Computed values

WTeMo2O12 in Cm, -1.5% biaxial strain in the (001) plane, other dimensions held; HSE06@PBE; calculated direct gap E$_{g}$,dir: 2.764 eV
Mg₂AsBr in #160; PBE0; calculated direct gap E$_{g}$,dir: 1.494 eV
LuScAl$_{2}$O$_{6}$ in I$\bar{4}$2m; mBJ; calculated direct gap E$_{g}$,dir: 4.335 eV
HgGeSe$_{2}$, 2D sheet; HSE06 (remark: doubtful: the step to a band edge, which was taken from another method's bands, may not hold here); calculated direct gap E$_{g}$,dir: 0.647 eV
In4S5Se in C2, -0.5% uniaxial strain along [100]; HSE06@PBE (remark: doubtful: the step to a band edge, which was taken from another method's bands, may not hold here); calculated direct gap E$_{g}$,dir: 1.432 eV
RuFe3Si4 in R3; PBEsol (remark: doubtful: the gap is so narrow that the bands may be crossed or inverted); calculated direct gap E$_{g}$,dir: 0.160 eV
Pb$_{2}$SiSe$_{4}$ in P2$_{1}$/c, +1.5% biaxial strain in the (001) plane; HSE06@PBE; calculated direct gap E$_{g}$,dir: 2.191 eV
Sn$_{6}$SiO$_{8}$ in P6$_{3}$mc, -2.4% biaxial strain in the (0001) plane; PBEsol; calculated direct gap E$_{g}$,dir: 1.273 eV
CsLuTi2O6 in Amm2, at 3 GPa; HSE06; calculated direct gap E$_{g}$,dir: 4.408 eV
LaTaO4 in P-4m2; LDA; calculated direct gap E$_{g}$,dir: 2.389 eV
MgPbHfTiO$_{6}$ in Amm2, at 6 GPa; HSE06; calculated direct gap E$_{g}$,dir: 4.040 eV
Ru$_{4}$Ge$_{3}$Sn in R3; PBE+rVV10L (remark: doubtful: the gap is so narrow that the bands may be crossed or inverted); calculated direct gap E$_{g}$,dir: 0.154 eV
GaAl$_{3}$In$_{2}$N$_{6}$ in P3m1; PBE; calculated direct gap E$_{g}$,dir: 0.806 eV
GaAl2N3 in P63mc; HSE06; calculated direct gap E$_{g}$,dir: 4.341 eV; vs observed: GaAl2N3 (alloy, P63mc): band gap = 4.87 eV (film, optical transmittance and reflectance)
Si$_{3}$Ge$_{5}$ in P$\bar{4}$3m; PW91; calculated direct gap E$_{g}$,dir: 0.600 eV
In6P5As in C222, -0.8% biaxial strain in the (001) plane; HSE06@PBE; calculated direct gap E$_{g}$,dir: 0.882 eV
GeSi4 in R3m, +1.5% biaxial strain in the (0001) plane, other dimensions held; PBEsol; calculated direct gap E$_{g}$,dir: 0.933 eV
MoSeTe, 2D sheet; HSE06; calculated direct gap E$_{g}$,dir: 1.756 eV
LaYO$_{3}$ in P3m1, at 7.5 GPa; PBEsol; calculated direct gap E$_{g}$,dir: 4.324 eV
SiC in P6$_{3}$/mmc, on the lattice of GeC; HSE06; calculated direct gap E$_{g}$,dir: 1.265 eV; vs observed: unstrained SiC (cubic, F-43m): smallest direct gap = 6.0 eV (300 K)
GeSb$_{2}$SeTe$_{3}$, 2D sheet, -1.2% biaxial strain in its plane; PBEsol; calculated direct gap E$_{g}$,dir: 0.531 eV
Ga$_{4}$SeS$_{3}$ in P3m1, +1.5% biaxial strain in the (0001) plane; GW (G0W0@PBE); calculated direct gap E$_{g}$,dir: 2.045 eV
Li$_{2}$TaNbO$_{6}$ in R3, +0.5% biaxial strain in the (11-20) plane; HSE06@PBE; calculated direct gap E$_{g}$,dir: 5.441 eV
GaAl$_{5}$N$_{6}$ in P$\bar{6}$m2; r2SCAN+D3(BJ); calculated direct gap E$_{g}$,dir: 3.218 eV